zinc-blende ZnSe [F-43m], -2% biaxial strain in the (111) plane by DFT (PBEsol) => computed Eg (direct) 1.250 eV [measured: unstrained ZnSe (F-43m): band gap = 2.82 eV]
cubic lithium sulfide, at 1.5 GPa by GW (G0W0@PBE) => computed Eg (direct) 6.255 eV
GeSi3 [P3m1] by DFT-LDA => computed Eg (direct) 0.798 eV
wurtzite zinc oxide, +2.25% biaxial strain in the (0001) plane by PBE0@PBE => computed Eg (direct) 3.321 eV [measured: unstrained ZnO (wurtzite, P63mc): band gap = 3.2 eV]
cubic BaSnO3 [Pm-3m], at 10 GPa by HSE06@PBE => computed Eg (direct) 3.794 eV [measured: BaSnO3 (cubic perovskite, Pm-3m) at ambient pressure: smallest direct gap = 3.57 eV (single crystal, 300 K, STEM-EELS)]
cesium tellurium iodide [Fm-3m], +2.4% biaxial strain in the (001) plane, other dimensions held by SCAN => computed Eg (direct) 1.820 eV
K3OI [Pm-3m], at 6 GPa by GW (G0W0@PBEsol) => computed Eg (direct) 3.067 eV
α-cesium chloride by DFT (PBEsol) => computed Eg (direct) 5.229 eV [measured: band gap = 8.3 eV]
BaCu2Se2 [I4/mmm], on the lattice of BaCu2S2 by PBE0 => computed Eg (direct) 1.570 eV [measured: BaCu2Se2 (Pnma): optical gap = 1.8 eV (roughly, at room temperature, by optical transmission and diffuse reflectance, on a polycrystal)]
cubic BAs [F-43m], -0.75% uniaxial strain along [110] by DFT (PBEsol) => computed Eg (direct) 3.124 eV [measured: unstrained BAs (F-43m): smallest direct gap = 4.12 eV (298 K, ellipsometry)]
2H-silicon carbide [P63mc], started as wurtzite by DFT (PBEsol) => computed Eg (direct) 3.848 eV [measured: SiC (3C, F-43m): smallest direct gap = 6.0 eV (298 K)]
scheelite strontium tungstate [I41/a] by HSE06@PBE => computed Eg (direct) 6.215 eV